- Y2BiN2 (space group I4/mmm): r2SCAN (remark: doubtful: the cell is unstable against strain in DFT) elastic constant C11 32.84 GPa, elastic constant C12 52.82 GPa, elastic constant C13 22.17 GPa, elastic constant C33 35.78 GPa, elastic constant C44 5.46 GPa
- fcc platinum: GFN1-xTB (tight binding) elastic constant C11 196.4 GPa, elastic constant C12 191.7 GPa, elastic constant C44 -23.23 GPa [expt.: C11 347 GPa (cubic, single crystal, 298 K), C12 251 GPa (cubic, single crystal, 298 K), C44 73.4 GPa (single crystal, 300 K, inelastic X-ray scattering)]
- potassium phosphide (KP<sub>6</sub>) (space group Pm-3m): HSE06 elastic constant C11 20.69 GPa, elastic constant C12 5.66 GPa, elastic constant C44 -2.47 GPa
- Au-Pb compound Au<sub>2</sub>Pb (space group Fm-3m): BLYP (remark: doubtful: the cell is unstable against strain in DFT) elastic constant C11 26.69 GPa, elastic constant C12 45.18 GPa, elastic constant C44 -32.17 GPa
- Hf-Au-Cu-In compound HfAuCuIn (space group F-43m): SevenNet-0 (machine-learned potential) elastic constant C11 137.6 GPa, elastic constant C12 143.8 GPa, elastic constant C44 18.54 GPa
- rhodium gold germanide (Rh<sub>2</sub>AuGe) (space group Fm-3m): PBEsol+SOC (remark: doubtful: the cell is unstable against strain in DFT) elastic constant C11 254.4 GPa, elastic constant C12 199.1 GPa, elastic constant C44 -29.43 GPa
- Ca-Mn-Au compound CaMnAu<sub>2</sub> (space group Fm-3m): SevenNet-l3i5 (machine-learned potential) elastic constant C11 92.62 GPa, elastic constant C12 69.31 GPa, elastic constant C44 -8.62 GPa
- AgBiSiSe<sub>4</sub> (space group I-4), at the lattice parameters of AgInSiSe<sub>4</sub>: PBEsol elastic constant C11 66.62 GPa, elastic constant C12 51.90 GPa, elastic constant C13 35.12 GPa, elastic constant C33 43.84 GPa, elastic constant C44 -13.18 GPa
- MnAl (manganese aluminum) (space group Pm-3m): PBEsol (remark: doubtful: the cell is unstable against strain in DFT) elastic constant C11 149.1 GPa, elastic constant C12 174.2 GPa, elastic constant C44 109.2 GPa
- NpCuNO (space group P4/nmm): MACE-MPA-0 (machine-learned potential) elastic constant C11 267.3 GPa, elastic constant C12 81.33 GPa, elastic constant C13 119.6 GPa, elastic constant C33 299.0 GPa, elastic constant C44 -175.5 GPa
- SrAgAsS<sub>4</sub> (space group I-4): SevenNet-0 (machine-learned potential) elastic constant C11 34.09 GPa, elastic constant C12 15.31 GPa, elastic constant C13 16.86 GPa, elastic constant C33 17.47 GPa, elastic constant C44 -9.06 GPa
- Ru-Al compound Ru<sub>5</sub>Al<sub>2</sub> (space group R-3m): SevenNet-0 (machine-learned potential) elastic constant C11 204.6 GPa, elastic constant C12 272.5 GPa, elastic constant C13 154.5 GPa, elastic constant C33 194.3 GPa, elastic constant C44 18.27 GPa
- double perovskite Sr2TiMoO6 (space group Fm-3m, cubic): PET-OMat-S (machine-learned potential) elastic constant C11 121.7 GPa, elastic constant C12 182.3 GPa, elastic constant C44 75.51 GPa
- Sc-Au-Sn compound ScAuSn<sub>5</sub> (space group P4/mmm): PET-OMAD-S (machine-learned potential) elastic constant C11 73.87 GPa, elastic constant C12 62.29 GPa, elastic constant C13 52.16 GPa, elastic constant C33 85.62 GPa, elastic constant C44 -3.76 GPa
- CaSc2Te4 (space group I422), on the lattice of CaAl2Te4: PBEsol elastic constant C11 32.01 GPa, elastic constant C12 23.48 GPa, elastic constant C13 24.90 GPa, elastic constant C33 115.6 GPa, elastic constant C44 -27.49 GPa
- Pd-Sn compound Pd<sub>3</sub>Sn (space group Fm-3m): PET-MAD-S 1.6 (machine-learned potential) (remark: doubtful: the cell is unstable against strain in DFT) elastic constant C11 128.9 GPa, elastic constant C12 152.9 GPa, elastic constant C44 71.15 GPa